DFT results

Crystal	Space group	Case	Functional	Remark	Theoretical lowest direct band-gap energy E_dir [eV]	experiment
hexagonal cesium magnesium chloride	-	(0001) in-plane biaxial strain of -1.5%	revTPSS	-	5.652	unstrained CsMgCl3 (P63/mmc): band gap 8.5 eV
Hg3SSeTe	P3m1	+1.6% (0001) biaxial strain, out-of-plane dimension fixed	PBE0	doubtful: the k-mesh, or the interpolation on it, may be too coarse	0.657	-
Cs2TiCl6	Fm-3m	-	r²SCANh	-	3.435	-
CdZn3Te4	Cm	-	HSE06@PBE	-	1.890	-